Simulation summary

LiCu2Si2 [I4/mmm]
functional: PBEsol
mean atomic volume: 14 Å³/atom

Cs3Ag3P2 [R-3m]
functional: r2SCAN
computed minimum direct band gap: 1.78 eV

CaHgSn [P63mc]
functional: r2SCAN+rVV10
theoretical density: 7.70 g/cm^3
formation energy with respect to competing phases: -49 meV per atom
cohesive energy: 2.77 eV/atom
total DOS at the Fermi energy: 0.11 per eV per atom

Sc2(SeO3)3·3H2O [R3c]
functional: r2SCAN
formation energy per atom: -1.6 eV/atom

RbNi2Se3 [R-3m]
functional: r2SCAN+rVV10
formation energy per atom: -0.6 eV/atom

Zr3Nb6Ge2C7 [P-3m1]
functional: PBEsol
average linear CTE at 300 K from full quasi-harmonic PBEsol calculations: 6.6 ppm/°C
PBEsol thermal expansion mode cancellation ratio −α_neg/α_pos at 300 K: 0.0 %

Tl2MoO4 [P212121]
functional: r2SCAN+rVV10
formation energy per atom: -1.7 eV/atom

Pt2CuZn [Fm-3m]
functional: PBEsol
elastic shear modulus: 66 GPa
tensile modulus: 180 GPa

Na2WO4 [C2/c]
functional: PBE0
mean atomic volume: 13 Å³/atom
experimental value: Na2WO4 (Fd-3m): volume = 13.59 Å³/atom (298 K, diffraction)

MgInF3 [Pm-3m]
functional: r2SCAN with independent particles and HSE06's gap, at long wavelengths
static birefringence Δn (IPA): 0.000
zero-frequency IPA refractive index n(0): 1.88

LaMg2Si2 [P4/mmm]
functional: phonons alone in r2SCAN, at 300 K
r2SCAN electron mean free path at 300 K: 11.8 nm

KBeB3N4 [Pmc21]
functional: r2SCAN
theoretical density: 1.86 g/cm^3
formation energy with respect to competing phases: -11 meV per atom
cohesive energy: 5.96 eV/atom